Simulation summary

formula; symmetry; case; method; remark; result; lab value
cobalt pentlandite (Co₉S₈); -; ε_biax = +1.5% in the (110) plane, all other strains zero; DFT-r2SCAN; -; "average nearest-neighbor distance ⟨d_NN⟩ 2.145 angstrom; shortest S–neighbor distance in the first coordination shell 2.102 angstrom; longest S–X distance (X = first-shell neighbor) 2.377 angstrom"; -
MnFeCo3Ni3; P-4m2; at 12 GPa; DFT-PBEsol; -; atomic volume 10 A^3/atom; -
AlGaN2; P3m1; -; HSE06@PBE; -; calculated direct band gap 3.884 eV; -
AuBiTeSe; #160; -; revPBE; -; "density of states within about 0.2 eV of the Fermi energy 0.275 states/eV per atom; mean Fermi speed 6.372 10⁵ m/s"; -
Ta2Nb2TeSe7; -; sheet; DFT-PBE; doubtful; work function Φ 4.9 eV; -
diamond-cubic germanium; #227; -; GFN1-xTB (tight binding); -; atomic volume 24 A^3/atom; volume 22.64 Å³/atom (298 K, diffraction)
Ni₈GeSi₇; #8; +1.6% biaxial strain parallel to (001); PET-OMAD-S (machine-learned potential); -; "strain energy 3.762 meV per atom; direction-averaged in-plane stress σ_ip (positive for tension) 3.103 GPa"; -
arsenous iodide (AsI₃); #148; uniaxial [11̄00] strain of +1.6%; HSE06@PBE; -; calculated band gap 2.8 eV; unstrained AsI3 (R-3): band gap 2.31 eV (90 K, indirect, optical absorption)
indium gallium zinc oxide (InGaZnO₄); #160; uniaxial [112̄0] strain of -1.5%; PET-OMat-S (machine-learned potential); -; atomic volume 12 A^3/atom; -
CaIn₂SiGe; #107; -; SevenNet-0 (machine-learned potential); -; atomic volume 25 A^3/atom; -
HfTiO4; Pnc2; +1.2% biaxial strain in the (001) plane; RPBE; -; atomic volume 12 A^3/atom; -
HfNbN2; P4/mmm; -1% uniaxial strain along [100]; DFT-PBEsol; doubtful; strain energy 0.842 meV per atom; -